Computed values

Q: What does r2SCAN+rVV10 give for LaPtIn3 in I4mm?
A: The heat of formation is -0.74 eV per atom.

Q: What does DD-PBE0 give for Mg3N2 (trimagnesium dinitride) in R-3c (+1% [0001] uniaxial strain)?
A: The computed direct band gap is 2.364 eV.
In experiments on unstrained Mg3N2 (anti-bixbyite, Ia-3), the band gap is 2.8 eV.

Q: What does HSE give for HgGeF6 in R-3m (in the unit cell of HgHfF6)?
A: The computed VBM–CBM gap is 4.19 eV.

Task: estimate the GGA-PBEsol result for Sc2AlGaN4 in C2/m (+2.4% biaxial strain parallel to (001)).
Answer: energy difference ΔE with respect to the unstrained lattice 12.38 meV/atom and ⟨σ_∥⟩ (tension positive) 7.673 GPa

Task: estimate the PET-MAD-S 1.6 (machine-learned potential) result for TaIr2Cu in I4/mmm (+0.8% biaxial strain parallel to (001)).
Answer: cell volume per atom 14.7 Å3/atom

Task: estimate the r²SCAN result for BaCaBeSb2 in Cmc21 (pressure: 2 GPa).
Answer: softest optical mode frequency at q = 0 (negative if unstable) 56.01 cm^-1

Q: What does HSE give for Mg2ZnCdTe4 in Pm (+1.2% biaxial strain parallel to (001))?
A: The computed VBM–CBM gap is 2.28 eV.

Task: estimate the vdW-DF3-opt2 result for PbCdBr2I2 in C2/m.
Answer: heat of formation -1.01 eV per atom

Task: estimate the Stillinger-Weber (force field) result for ordered Hg0.75Zn0.25Se in R3m.
Answer: cell volume per atom 26.6 Å3/atom

Task: estimate the r2SCAN+D4 result for In2Ga2Sb3As in P3m1.
Answer: density of states N(E) averaged over approximately E_F ± 0.2 eV 0.057 states/eV per atom

Q: What does r2SCAN+D3(BJ) give for Sn7GeAs8Se8 in P2 (at 4 GPa)?
A: The unit cell dimension a is 5.303 Å, the b lattice parameter is 10.95 Å, the lattice parameter c is 10.55 Å, the theoretical density is 5.785 g/cm^3, the average nearest-neighbour interatomic distance is 2.471 Å and the distance from arsenic to the closest atom in its first coordination shell is 2.433 Å.

Task: estimate the HSE06+D3(BJ) result for VZr2Se6 in P-31m (remark: doubtful: the run may have ended in a false, metastable or unconverged electronic or spin state).
Answer: heat of formation -1.27 eV per atom

Task: estimate the WC result for Ti5Te in Cmmm (pressure: 4 GPa).
Answer: density of states N(E) averaged over approximately E_F ± 0.2 eV 1.295 states/eV per atom

Task: estimate the SevenNet-l3i5 (machine-learned potential) result for Sc3CoAl3Ge2 in P-62m (+0.5% biaxial strain parallel to (10-10)) (remark: without LO-TO splitting).
Answer: top zone-centre optical mode 377 cm^-1

Task: estimate the rVV10 result for Ta2WZrSe8 in P3m1 (remark: without LO-TO splitting).
Answer: top zone-centre optical mode 272 cm^-1

Task: estimate the r²SCAN result for L12 TaCo3 in Pm-3m (+0.75% biaxial strain parallel to (001)).
Answer: cell volume per atom 11.8 Å3/atom
As measured, unstrained TaCo3 (Pm-3m) has a volume of 12.36 Å³/atom (diffraction).